First-principles data

Compound	Space group	Method	Remark	Volume [Å³/atom]	observed
Ga3B2NAs4	R3m, no. 160	HSE03	-	16.7	-
NaCl-type magnesium selenide	-	PBEsol	-	20.2	-
ZrGa2Ge	I4/mmm, no. 139	MS-PBEl	-	17.2	-
Be2TeSe	Cmmm	r2SCAN	-	20.8	-
Sr2PtZn	R3m	PET-OMat-S (machine-learned potential)	-	34.3	-
HfTiRuN3	I4mm, no. 107	MACE-MPA-0 (machine-learned potential)	-	10.5	-
BaPtS6	P-1	r2SCAN	-	30.1	-
V2Te	I4/mmm	AM05	-	15.5	-
BAs	R-3m	OFR2	-	13.9	BAs (F-43m): volume = 13.63 Å³/atom (diffraction)
Sc2ZrZnC	P4/mmm, no. 123	PBEsol	-	17.6	-
AgRhSe2	R-3m, no. 166	rSCAN	-	19.4	-
beta-rubidium silanide	-	SCAN+rVV10	-	17.5	-
ordered Mg0.75Zn0.25Cl2	C2, no. 5	r2SCAN	doubtful: it relaxed to a cell whose proportions differ from the given one's by over 8%	28.1	-
Cs3Au2I	P4/mmm, no. 123	PBEsol	-	39.4	-
GaAl4N5	R3m	PBEsol	-	10.7	-
CuAl2AsS2	I-4m2	r2SCAN+D3(BJ)+SOC	-	19.5	-
GaY2ScN4	Cm, no. 8	LDA	-	12.3	-
ordered AlP0.5Sb0.5	Pmc21, no. 26	r2SCAN+D3(BJ)-ATM	-	24.4	-
BiSb3STe5	Pm, no. 6	r2SCAN+D3(BJ)	-	32.1	-
Sn4O5	I4/m	r2SCAN	-	16.0	-
Ti2Ta2C3	C2/m	PBEsol	-	11.8	-
GaB4P4Sb	I-4, no. 82	PBEsol	-	14.1	-
FrScTe2	P63/mmc	r2SCAN	-	37.0	-
Mg3TaRh4	R-3m	LDA	-	14.5	-
Ca4Cd	I4/m, no. 87	r2SCAN	-	37.1	-
Al3Co4Si4	I-43m, no. 217	MS-B86bl	-	14.0	-
RuPt	Pm-3m, no. 221	rev-vdW-DF2	-	15.0	-
sodium dihydrogen phosphide	Imm2, no. 44	SOGGA	-	14.7	-
Pt2Cd	P-3m1, no. 164	HSE12	-	16.2	-
Pb6S5Se	C2/m, no. 12	PET-MAD-S 1.6 (machine-learned potential)	-	27.2	-
AgZn2InSe4	I-42m, no. 121	SCAN0	-	24.8	-
HfRuTe	F-43m, no. 216	WC	-	20.5	-